1. CrGaBr6, sheet: GGA-PBE net magnetic moment μ 0.38 Bohr magnetons per atom
2. CoCuAl [P3m1]: GGA-PBE net magnetic moment μ 0.39 Bohr magnetons per atom
3. MnFe6Pd [P4/mmm]: GGA-PBE net magnetic moment μ 2.27 Bohr magnetons per atom
4. TaCrN2 [Imm2, no. 44], on the lattice of TaNbN2: GGA-PBEsol net magnetic moment μ 0.24 Bohr magnetons per atom
5. Mg2ScV [Pmmm, no. 47], spins ferromagnetic: GGA-PBE net magnetic moment μ 0.73 Bohr magnetons per atom
6. CoRuGeSi [Pmm2, no. 25], on the lattice of CoNiGeSi: LAK net magnetic moment μ 0.28 Bohr magnetons per atom
7. Ti2TaVO8 [Pmm2, no. 25], +4.5% shear strain between [100] and [001]: WC net magnetic moment μ 0.13 Bohr magnetons per atom
8. MnCoPd2 [Pmmm], -1.2% biaxial strain in the (100) plane: GGA-PBE net magnetic moment μ 1.58 Bohr magnetons per atom
9. BaCr3O6 [C2/m, no. 12]: PBE+U net magnetic moment μ 0.80 Bohr magnetons per atom
10. Fe2PO5 [Imma, no. 74]: r2SCAN meta-GGA net magnetic moment μ 0.00 Bohr magnetons per atom
11. MnPS3 [C2/m]: LDA+U net magnetic moment μ 0.00 Bohr magnetons per atom
12. spinel FeCr2S4 [Fd-3m, no. 227]: GGA-PBE net magnetic moment μ 0.29 Bohr magnetons per atom [measured: net moment 0.269 μB/atom (at 4.2 K, by magnetometry, on a single crystal)]
13. Zr3Mn3Ge2Si [P-62m, no. 189]: GGA-PBE net magnetic moment μ 0.81 Bohr magnetons per atom
14. WMoCo6 [P-6m2, no. 187], -0.5% biaxial strain in the (0001) plane: GGA-PBEsol net magnetic moment μ 0.19 Bohr magnetons per atom
15. antifluorite K2ReBr6 [Fm-3m, no. 225], -1.2% biaxial strain in the (001) plane: GGA-PBE (remark: not the ground state) net magnetic moment μ 0.33 Bohr magnetons per atom
16. ZrCo2 [Fd-3m, no. 227], on the lattice of ZrW2: GGA-PBEsol (remark: doubtful) net magnetic moment μ 0.66 Bohr magnetons per atom